At the r2SCAN+rVV10 level, the PON₉ (121̄) surface (P2₁/c, #14) shows an E_surf of 0.16 J/m2.
According to G₀W₀@HSE06 with spin-orbit coupling, tetragonal InTe (I4/mcm, #140) has an E_inv (G0W0, negative for inverted bands) of 1.73 eV and an energy margin of the topological classification (G0W0) of 1.73 eV.
According to DFT (r2SCAN), ScMoSi (P6̄2m, #189) has a crystal density of 5.56 g/cm^3, a ΔE vs. competing phases of 148 meV/atom, a cohesive energy of the solid of 5.29 eV atom⁻¹ and an electronic density of states at the Fermi level N(E_F) of 0.57 per eV per atom.
In the lab, TiPd3 (Pm-3m) shows a volume of 13.94 Å³/atom (diffraction). According to DFT (r2SCAN), D024 TiPd₃ has a volume per atom of 14.8 Å³/atom.
At the r2SCAN+rVV10 level, MgPt₂Ge (P6₃/mmc, #194) shows a shear modulus of 51 GPa and an E of 137 GPa.
At the DFT (r2SCAN) level, the (114) surface of Co3Al2Ge2 (Immm) shows an E_surf of 1.55 J/m2.
As measured, In0.5Ga1.5O3 (alloy, monoclinic beta-Ga2O3 type (dominant), C2/m) has a band gap of 4.55 eV (film). At the hybrid DFT (HSE06) level, InGa₃O₆ (P1̄, #2) shows a theoretical minimum direct band gap of 3.78 eV.
According to DFT (r2SCAN), the TcRu (0001) surface (P6̄m2, #187) has an E_surf of 2.61 J/m2.
According to DFT (r2SCAN), Te₂O₅ (P2₁, #4) has a theoretical E_g of 2.41 eV.
According to PBEsol+DMFT at 600 K with a fixed double counting, Hf₃Co₂Si₃ (Cmcm, #63) has a magnetic-ion share of the DMFT DOS at the gap edge where that share is smaller (0 if gapless or if a wide band sets the gap) of 0.00 %.
At the derived from AFQMC on cohesion (with the RPA's size correction) level, Rb2TeS4 (C2/m) shows a correlation energy contribution to cohesion of 1.64 eV atom⁻¹.
Experiment gives B6As (R-3m) a band gap of 3.47 eV. At the HSE06, with r2SCAN's spin-orbit correction level, B6As (R-3m) shows a theoretical bandgap of the PV cell absorber of 3.40 eV.